First-principles data

| Formula | Symmetry | Theory | Computed smallest direct gap [eV] | experiment |
|---|---|---|---|---|
| LaNbO4 | I41/a | HSE06 | 5.949 | LaNbO4 (monoclinic fergusonite, C2/c): band gap = 4.35 eV (powder, UV-vis diffuse reflectance) |